At the GGA-PBE level, double perovskite Ba$_{2}$LuNbO$_{6}$ (remark: without LO-TO splitting) shows a highest optical phonon frequency at Γ of 774 cm-1.
At the GGA-PBEsol level, a 2D form of TiSnS$_{2}$Se$_{2}$ (remark: without LO-TO splitting) shows a highest optical phonon frequency at Γ of 343 cm-1.
According to MACE-MPA-0+D3(BJ) (machine-learned potential), KLaRu2O6 (space group Amm2) (+1.5% biaxial strain in the (001) plane) (remark: without LO-TO splitting) has a highest optical phonon frequency at Γ of 568 cm-1.
At the PET-OMat-S (machine-learned potential) level, MgZnSeTe (space group Pmm2) (remark: without LO-TO splitting) shows a highest optical phonon frequency at Γ of 272 cm-1.
According to GFN1-xTB (tight binding), InGaN$_{2}$ (space group R$\bar{3}$m) (under 16 GPa pressure) (remark: without LO-TO splitting) has a highest optical phonon frequency at Γ of 418 cm-1.
According to GGA-PBEsol, cubic perovskite SrTiO$_{3}$ (under 6 GPa pressure) (remark: without LO-TO splitting) has a highest optical phonon frequency at Γ of 570 cm-1. In experiments on SrTiO3 (cubic perovskite, Pm-3m) at ambient pressure, the highest zone-centre phonon is 546 cm⁻¹ (earlier experimental reports).
According to MACE-MPA-0 (machine-learned potential), MgCdZnO$_{3}$ (space group P3m1) (+0.5% isotropic strain within the (0001) plane) (remark: without LO-TO splitting) has a highest optical phonon frequency at Γ of 563 cm-1.
At the SevenNet-l3i5 (machine-learned potential) level, Zr$_{2}$GeO$_{6}$ (space group I4/mmm) (remark: without LO-TO splitting) shows a highest optical phonon frequency at Γ of 660 cm-1.